First-principles data

Calculations on HfZrAl2 (Amm2, no. 38) with LDA yield a volume per atom of 18 Å³ per atom.
Calculations on Na2InGaH4 (Amm2, no. 38) (uniaxial strain ∥ [001]: +0.8%) with HSE06 yield a volume per atom of 17 Å³ per atom.
With PBEsol, we obtain for V6WGe (Pm-3, no. 200) a volume per atom of 13 Å³ per atom.
With PBEsol, we obtain for Heusler MnPd2Ge (Fm-3m, no. 225) a volume per atom of 14 Å³ per atom.
Calculations on SnGe3Se2Te2 (R3m, no. 160) with r²SCAN+rVV10 yield a volume per atom of 26 Å³ per atom.
With PET-OMAD-S+D3(BJ) (machine-learned potential), we obtain for In2AlP2As (I-4m2, no. 119) a volume per atom of 24 Å³ per atom.
With rVV10, we obtain for TaPtS3Se (P3m1, no. 156) a volume per atom of 21 Å³ per atom.
With r²SCAN+rVV10, we obtain for TlSrBr3 (R3c) a volume per atom of 38 Å³ per atom.
Calculations on Zr6C2O (P-31m, no. 162) with PBEsol yield a volume per atom of 16 Å³ per atom.
Calculations on ZrPt2Zn (Fm-3m) with PBEsol yield a volume per atom of 16 Å³ per atom.
With PBEsol, we obtain for MgLa2GeO6 (R-3) (at 5 GPa) a volume per atom of 11 Å³ per atom.
Calculations on Ag2CuAl3 (P-3m1, no. 164) with PBEsol yield a volume per atom of 15 Å³ per atom.
Calculations on HfTiMoCu (Imm2) with PBEsol yield a volume per atom of 16 Å³ per atom.
With PET-MAD-S 1.6 (machine-learned potential), we obtain for Ca2CuZn3 (R-3m, no. 166) a volume per atom of 19 Å³ per atom.
With HSE06, we obtain for ScSbSe (I4/mmm, no. 139) a volume per atom of 23 Å³ per atom.
Calculations on SrNiAgZn2 (Cmcm, no. 63) with PBEsol yield a volume per atom of 19 Å³ per atom.
With optB88-vdW, we obtain for Na2PdH6 (Fm-3m, no. 225) (uniaxial strain ∥ [001]: +2%) a volume per atom of 11 Å³ per atom.
Calculations on Hf2Ru (P-3m1) with r2SCAN yield a volume per atom of 18 Å³ per atom.
With LDA, we obtain for V4InC2Sb (P-6m2, no. 187) a volume per atom of 13 Å³ per atom.
Calculations on GaAl4N2P3 (I-4m2, no. 119) with r²SCAN+SOC yield a volume per atom of 16 Å³ per atom.
With r²SCAN+rVV10, we obtain for cubic antiperovskite Ca3GeO (Pm-3m, no. 221) a volume per atom of 21 Å³ per atom. In experiments on it, the volume is 21.14 Å³/atom (diffraction).
With PET-MAD-S 1.6 (machine-learned potential), we obtain for BaPdP2 (Cmcm) a volume per atom of 21 Å³ per atom.
With PET-OMat-S+D3(BJ) (machine-learned potential), we obtain for SiF4 (I-43m, no. 217) (at p = 6 GPa) a volume per atom of 12 Å³ per atom. Experiment gives SiF4 (I-43m) at ambient pressure a volume of 15.83 Å³/atom (diffraction).
Calculations on Sn2TiSe4Te2 (C2/m) with rev-vdW-DF2 (remark: doubtful: it relaxed to a cell whose proportions differ from the given one's by over 8%) yield a volume per atom of 28 Å³ per atom.
Calculations on Y2N (R-3m, no. 166) with PBEsol yield a volume per atom of 20 Å³ per atom.
Calculations on YAsTe (P4/nmm, no. 129) with rev-vdW-DF2 yield a volume per atom of 25 Å³ per atom.
Calculations on AuCu3Zn4 (P4/mmm, no. 123) with SG4 yield a volume per atom of 13 Å³ per atom.
With PBEsol, we obtain for VFe2Si (Fm-3m, no. 225) (at p = 7.5 GPa) a volume per atom of 10 Å³ per atom. When VFe2Si (Fm-3m) at ambient pressure is measured, the volume is 11.15 Å³/atom (diffraction).
Calculations on Cs2PtF4Cl2 (I4/mmm, no. 139) with LDA yield a volume per atom of 20 Å³ per atom.
With PBEsol, we obtain for Cs4KCuO2Te (P4/mmm) a volume per atom of 35 Å³ per atom.
Calculations on Pd (R-3m) with GFN1-xTB (tight binding) yield a volume per atom of 16 Å³ per atom. As measured, Pd (Fm-3m) has a volume of 14.75 Å³/atom (diffraction).
Calculations on Heusler TiCo2Sn (Fm-3m, no. 225) with PBEsol yield a volume per atom of 14 Å³ per atom. As measured, it has a volume of 14.02 Å³/atom (diffraction).